Calculated properties

Formula & Symmetry & System & Functional & Remark & Result & observed \\
\hline
tantalum molybdenum nitride (TaMoN) & P4/nmm & Ca$_\text{Ta}$ defect, 1 in 8 & r2SCAN & - & lattice parameter a 3.102 angstrom; cell length c 7.814 angstrom; avg. dopant–NN distance (5 neighbors) 2.305 angstrom; lattice volume change on a per-atom basis 1.609 % & - \\
barium cerium iodide (BaCeI$_4$) & C2/c & - & PBEsol & doubtful & cell length c 7.299 angstrom & c = 7.352 Å (single crystal, single-crystal X-ray diffraction, on the paper's own axes) \\
zirconium aluminum carbide (Zr$_4$AlC$_3$) & P6$_3$/mmc & neutral C$_\text{i}$ defect, 48-atom cell & r2SCAN+SOC & - & electronic DOS in a window of about ±0.4 eV centered on the Fermi energy 0.233 states/eV per atom & - \\
yttrium disilicide & P6/mmm & Na$_\text{Si}$ defect, 2.78% Na & PBEsol & - & electronic DOS in a window of about ±0.4 eV centered on the Fermi energy 0.501 states/eV per atom & - \\
thortveitite-type scandium pyrogermanate & C2/m & Ag$_\text{Ge}$ defect, 1 in 6 & WC & - & total spin magnetic moment of the cell 1 μ_B; maximum atom-resolved spin moment 0.519 μ_B & - \\
aluminum silicide (Al$_4$Si) & I4/m & (001) facet, 14.1 Å film & PET-MAD-S 1.6 (machine-learned potential) & - & surface energy σ 0.94 J m⁻² & - \\
lithium zinc phosphate(100) & I$\bar{4}$ & 4.7 Å film & PBEsol & - & surface energy σ 0.65 J m⁻² & - \\
K$_2$MgH$_4$Cr$_2$O$_{10}$ & P$\bar{1}$ & - & PBEsol & - & lattice parameter a 5.672 angstrom; unit cell dimension b 6.383 angstrom; cell length c 7.527 angstrom & - \\
Bi$_4$Se$_4$I$_3$Cl & Pm & - & r2SCAN & - & V/N 34.1 Å3/atom & - \\
lanthanum nickel oxide (LaNiO$_3$) & R$\bar{3}$c & P$_\text{Ni}$ defect, 1 in 8 & r2SCAN+rVV10 & - & electronic DOS in a window of about ±0.4 eV centered on the Fermi energy 0.063 states/eV per atom; spin polarization around the Fermi energy 90.53 %; total spin magnetic moment of the cell 9 μ_B; maximum atom-resolved spin moment 1.305 μ_B & - \\
intermetallic Ca$_2$PdIn & P4/mmm & - & r2SCAN & - & electronic DOS in a window of about ±0.2 eV centered on the Fermi energy 0.447 states/eV per atom; mean Fermi velocity ⟨v$_F$⟩ 7.097 10⁵ m/s & - \\
stannite-type MgCu$_2$SnSe$_4$ & - & In$_\text{Sn}$ defect, 1 in 4 & rev-vdW-DF2+U & - & calculated largest gap near E$_F$ 0.330 eV; calculated energy separation between the highest filled and lowest empty states 0.000 eV & - \\
VWGeSi$_3$ & Amm2 & Mo$_\text{W}$ defect, 1 in 6 & PET-OMat-S (machine-learned potential) & - & substitutional energy -0.47 eV & - \\
yttrium hexaboride & Pm$\bar{3}$m & In$_\text{Y}$ defect, 1 in 8 & HSE06 & - & substitutional energy 4.11 eV & - \\
MgCdZnS3 & P63mc & (10-10) surface, 3.4 Å film & LDA & doubtful: it includes the strain energy of another functional's geometry & surface energy σ 0.77 J m⁻² & - \\
BaLaNO & Pca21 & neutral La vacancy, 32-atom cell & r2SCAN & - & total spin magnetic moment of the cell 3 μ_B; maximum atom-resolved spin moment 0.643 μ_B & - \\